At the sX-LDA level, Ba2MgMoO6 (Fm-3m) shows a photon energy at which the absorption coefficient reaches 10 μm⁻¹ of 3.929 eV, a R(589 nm) of 15.53 %, a real part of the complex refractive index at 589 nm of 2.301, an extinction coefficient at 589 nm of 0.000, a real part of the complex refractive index at 193 nm of 1.303 and an extinction coefficient at 193 nm of 0.210. According to DFT (PBEsol), Cd3HgS4 (Amm2) (-1.5% biaxial strain in the (010) plane) has a photon energy at which the absorption coefficient reaches 10 μm⁻¹ of 2.348 eV, a R(589 nm) of 22.32 %, a real part of the complex refractive index at 589 nm of 2.737, an extinction coefficient at 589 nm of 0.358, a real part of the complex refractive index at 193 nm of 2.341 and an extinction coefficient at 193 nm of 1.547. According to DFT (r2SCAN), Cs2LaYO4 (P2/m) has a photon energy at which the absorption coefficient reaches 10 μm⁻¹ of 5.120 eV, a R(589 nm) of 11.43 %, a real part of the complex refractive index at 589 nm of 2.022, an extinction coefficient at 589 nm of 0.000, a real part of the complex refractive index at 193 nm of 2.457 and an extinction coefficient at 193 nm of 0.826. At the SCAN level, BaAg2GeSSe3 (Cm) shows a photon energy at which the absorption coefficient reaches 10 μm⁻¹ of 2.237 eV, a R(589 nm) of 28.21 %, a real part of the complex refractive index at 589 nm of 3.234, an extinction coefficient at 589 nm of 0.302, a real part of the complex refractive index at 193 nm of 2.030 and an extinction coefficient at 193 nm of 1.754. Experiment gives unstrained MgSe (phase not stated) a refractive index of 2.42 (at 589 nm). According to mTASK, zinc-blende MgSe (F-43m) (under biaxial strain of -3% in the (001) plane) has a photon energy at which the absorption coefficient reaches 10 μm⁻¹ of 6.687 eV, a R(589 nm) of 8.792 %, a real part of the complex refractive index at 589 nm of 1.843, an extinction coefficient at 589 nm of 0.000, a real part of the complex refractive index at 193 nm of 2.454 and an extinction coefficient at 193 nm of 0.106. According to hybrid DFT (HSE06), Sr2Ca2AsBiO (I4mm) (+3% biaxial strain in the (110) plane) has a photon energy at which the absorption coefficient reaches 10 μm⁻¹ of 2.509 eV, a R(589 nm) of 27.87 %, a real part of the complex refractive index at 589 nm of 3.224, a real part of the complex refractive index at 193 nm of 1.302 and an extinction coefficient at 193 nm of 1.794. At the hybrid DFT (HSE06) level, Cd4ZnS5 (I-4m2) (biaxially strained by -2.4% in the (001) plane, cell otherwise fixed) shows a photon energy at which the absorption coefficient reaches 10 μm⁻¹ of 3.721 eV, a R(589 nm) of 17.20 %, a real part of the complex refractive index at 589 nm of 2.417, a real part of the complex refractive index at 193 nm of 3.069 and an extinction coefficient at 193 nm of 0.984. According to optB86b-vdW, chalcopyrite MgSiAs2 (I-42d) (under biaxial strain of -4.5% in the (100) plane) has a photon energy at which the absorption coefficient reaches 10 μm⁻¹ of 2.086 eV, a R(589 nm) of 38.79 %, a real part of the complex refractive index at 589 nm of 4.239, an extinction coefficient at 589 nm of 0.504, a real part of the complex refractive index at 193 nm of 1.344 and an extinction coefficient at 193 nm of 2.487. According to DFT (PBEsol), MgCdTe2 (Amm2) (under uniaxial strain of +2% in the [010] direction) has a photon energy at which the absorption coefficient reaches 10 μm⁻¹ of 2.438 eV, a R(589 nm) of 27.46 %, a real part of the complex refractive index at 589 nm of 3.187, an extinction coefficient at 589 nm of 0.207, a real part of the complex refractive index at 193 nm of 1.137 and an extinction coefficient at 193 nm of 2.411. According to TASK, Al2SbP (I-42d) has a photon energy at which the absorption coefficient reaches 10 μm⁻¹ of 3.424 eV, a R(589 nm) of 23.71 %, a real part of the complex refractive index at 589 nm of 2.898, an extinction coefficient at 589 nm of 0.028, a real part of the complex refractive index at 193 nm of 1.727 and an extinction coefficient at 193 nm of 2.824. At the DFT (PBEsol) level, ZnTiO3 (Pnma) (constrained to the CdTiO3 lattice) shows a photon energy at which the absorption coefficient reaches 10 μm⁻¹ of 2.490 eV, a R(589 nm) of 27.08 %, a real part of the complex refractive index at 589 nm of 3.170, an extinction coefficient at 589 nm of 0.001, a real part of the complex refractive index at 193 nm of 1.816 and an extinction coefficient at 193 nm of 1.286. According to GW (G0W0 from HSE06), Al2SeSCl2 (Pm) (under uniaxial strain of -2.4% in the [010] direction) has a photon energy at which the absorption coefficient reaches 10 μm⁻¹ of 6.637 eV, a R(589 nm) of 9.808 %, a real part of the complex refractive index at 589 nm of 1.912, an extinction coefficient at 589 nm of 0.000, a real part of the complex refractive index at 193 nm of 2.530 and an extinction coefficient at 193 nm of 0.072. At the hybrid DFT (HSE06) level, Pb2H3Cl (P-3m1) shows a photon energy at which the absorption coefficient reaches 10 μm⁻¹ of 2.519 eV, a R(589 nm) of 30.00 %, a real part of the complex refractive index at 589 nm of 3.422, an extinction coefficient at 589 nm of 0.000, a real part of the complex refractive index at 193 nm of 1.393 and an extinction coefficient at 193 nm of 2.399. Experimentally, CO2 (cubic) at ambient pressure has a refractive index of 1.4 (at 589 nm, solid CO2). According to mTASK, CO2 (R-3m) (P = 1.5 GPa) has a photon energy at which the absorption coefficient reaches 10 μm⁻¹ of 10.16 eV, a R(589 nm) of 3.386 %, a real part of the complex refractive index at 589 nm of 1.451, an extinction coefficient at 589 nm of 0.000, a real part of the complex refractive index at 193 nm of 1.561 and an extinction coefficient at 193 nm of 0.000. According to sX-LDA, CdAs2 (I4122) (biaxially strained by +2% in the (110) plane, cell otherwise fixed) has a photon energy at which the absorption coefficient reaches 10 μm⁻¹ of 1.719 eV, a R(589 nm) of 44.14 %, a real part of the complex refractive index at 589 nm of 4.673, an extinction coefficient at 589 nm of 1.132, a real part of the complex refractive index at 193 nm of 1.215 and an extinction coefficient at 193 nm of 2.157. At the DFT (PBEsol) level, PbSnMgTe3 (C2/m) (ordering with C2 symmetry, 57% of pairs unlike) (remark: doubtful: a label or description may not fit the structure that was computed) shows a photon energy at which the absorption coefficient reaches 10 μm⁻¹ of 1.110 eV, a R(589 nm) of 60.22 %, a real part of the complex refractive index at 589 nm of 5.652, an extinction coefficient at 589 nm of 3.547, a real part of the complex refractive index at 193 nm of 1.163 and an extinction coefficient at 193 nm of 2.251. At the DFT (r2SCAN) level, BaCaMg4As4 (Cmmm) shows a photon energy at which the absorption coefficient reaches 10 μm⁻¹ of 2.224 eV, a R(589 nm) of 36.09 %, a real part of the complex refractive index at 589 nm of 3.990, an extinction coefficient at 589 nm of 0.273, a real part of the complex refractive index at 193 nm of 1.229 and an extinction coefficient at 193 nm of 2.196. Experiment gives Pb3O4 (P42/mbc) a refractive index of 2.42 (at 671 nm, mineralogical index in lithium light). According to DFT (PBEsol), Pb3O4 (Pbam) has a photon energy at which the absorption coefficient reaches 10 μm⁻¹ of 2.164 eV, a R(589 nm) of 27.59 %, a real part of the complex refractive index at 589 nm of 3.153, an extinction coefficient at 589 nm of 0.411, a real part of the complex refractive index at 193 nm of 1.801 and an extinction coefficient at 193 nm of 1.767. According to hybrid DFT (HSE06), Na2ScBiSe2S2 (P2/m) (under biaxial strain of +1% in the (001) plane) has a photon energy at which the absorption coefficient reaches 10 μm⁻¹ of 3.238 eV, a R(589 nm) of 23.05 %, a real part of the complex refractive index at 589 nm of 2.847, an extinction coefficient at 589 nm of 0.000, a real part of the complex refractive index at 193 nm of 1.491 and an extinction coefficient at 193 nm of 2.115. At the r2SCAN+rVV10 level, Cu2MoSe4 (I-42m) (+2.4% shear strain between [100] and [001]) shows a photon energy at which the absorption coefficient reaches 10 μm⁻¹ of 1.628 eV, a R(589 nm) of 34.45 %, a real part of the complex refractive index at 589 nm of 3.331, an extinction coefficient at 589 nm of 1.252, a real part of the complex refractive index at 193 nm of 1.614 and an extinction coefficient at 193 nm of 0.994. According to DFT (PBEsol), YMoN3 (Ama2) has a photon energy at which the absorption coefficient reaches 10 μm⁻¹ of 1.954 eV, a real part of the complex refractive index at 589 nm of 3.614, a real part of the complex refractive index at 193 nm of 2.138 and an extinction coefficient at 193 nm of 1.790. According to hybrid DFT (HSE06), KAlSe2O8 (P-3m1) (P = 8 GPa) has a photon energy at which the absorption coefficient reaches 10 μm⁻¹ of 6.747 eV, a R(589 nm) of 6.416 %, a real part of the complex refractive index at 589 nm of 1.678, an extinction coefficient at 589 nm of 0.000, a real part of the complex refractive index at 193 nm of 1.981 and an extinction coefficient at 193 nm of 0.030. According to B3PW91, SiNH6F (R3m) (P = 0.5 GPa) has a photon energy at which the absorption coefficient reaches 10 μm⁻¹ of 8.562 eV, a R(589 nm) of 4.197 %, a real part of the complex refractive index at 589 nm of 1.515, an extinction coefficient at 589 nm of 0.000, a real part of the complex refractive index at 193 nm of 1.670 and an extinction coefficient at 193 nm of 0.000. According to hybrid DFT (HSE06), SnS2O8 (C2/m) has a photon energy at which the absorption coefficient reaches 10 μm⁻¹ of 5.968 eV, a R(589 nm) of 6.299 %, a real part of the complex refractive index at 589 nm of 1.670, an extinction coefficient at 589 nm of 0.000, a real part of the complex refractive index at 193 nm of 1.889 and an extinction coefficient at 193 nm of 0.313. At the DFT (r2SCAN) level, LaScAl2O6 (P-3m1) (under uniaxial strain of +0.5% in the [11-20] direction) shows a photon energy at which the absorption coefficient reaches 10 μm⁻¹ of 5.056 eV, a R(589 nm) of 11.26 %, a real part of the complex refractive index at 589 nm of 2.010, an extinction coefficient at 589 nm of 0.000, a real part of the complex refractive index at 193 nm of 2.238 and an extinction coefficient at 193 nm of 0.546. According to DFT (r2SCAN), K6OSe2 (P-3m1) (+1.5% [1-100]/[0001] shear strain) has a photon energy at which the absorption coefficient reaches 10 μm⁻¹ of 3.237 eV, a R(589 nm) of 12.37 %, a real part of the complex refractive index at 589 nm of 2.085, an extinction coefficient at 589 nm of 0.011, a real part of the complex refractive index at 193 nm of 1.371 and an extinction coefficient at 193 nm of 1.523. Experiment gives GeS3 (amorphous) at ambient pressure a refractive index of 2.113 (at 589 nm). At the rev-vdW-DF2 level, GeS3 (P21/m) (P = 1.5 GPa) (remark: doubtful: so small a gap may close between the k-points) shows a photon energy at which the absorption coefficient reaches 10 μm⁻¹ of 0.665 eV, a R(589 nm) of 47.11 %, a real part of the complex refractive index at 589 nm of 3.055, an extinction coefficient at 589 nm of 2.581, a real part of the complex refractive index at 193 nm of 1.585 and an extinction coefficient at 193 nm of 1.674. According to DFT (PBEsol), CsRbLa2O4 (P-6m2) (under uniaxial strain of -2% in the [1-100] direction) has a photon energy at which the absorption coefficient reaches 10 μm⁻¹ of 4.163 eV, a R(589 nm) of 13.29 %, a real part of the complex refractive index at 589 nm of 2.147, an extinction coefficient at 589 nm of 0.000, a real part of the complex refractive index at 193 nm of 2.163 and an extinction coefficient at 193 nm of 1.060. According to DFT (PBEsol), hexagonal LiO (P63/mmc) (+0.75% uniaxial strain along [1-100]) has a photon energy at which the absorption coefficient reaches 10 μm⁻¹ of 4.145 eV, a R(589 nm) of 10.92 %, a real part of the complex refractive index at 589 nm of 1.986, an extinction coefficient at 589 nm of 0.029, a real part of the complex refractive index at 193 nm of 1.831 and an extinction coefficient at 193 nm of 0.016. According to MVS, Sb2S2Se (Immm) (remark: doubtful) has a photon energy at which the absorption coefficient reaches 10 μm⁻¹ of 0.820 eV. According to hybrid DFT (HSE06), BaPb2Te3 (P-3m1) (under biaxial strain of -0.5% in the (0001) plane) has a photon energy at which the absorption coefficient reaches 10 μm⁻¹ of 2.417 eV, a R(589 nm) of 37.58 %, a real part of the complex refractive index at 589 nm of 4.166, an extinction coefficient at 589 nm of 0.080, a real part of the complex refractive index at 193 nm of 0.922 and an extinction coefficient at 193 nm of 1.375. At the rev-vdW-DF2 level, PtN2O2 (R-3m) (under uniaxial strain of -1.2% in the [1-100] direction) shows a photon energy at which the absorption coefficient reaches 10 μm⁻¹ of 2.212 eV, a R(589 nm) of 27.34 %, a real part of the complex refractive index at 589 nm of 3.183, an extinction coefficient at 589 nm of 0.160, a real part of the complex refractive index at 193 nm of 1.480 and an extinction coefficient at 193 nm of 0.990.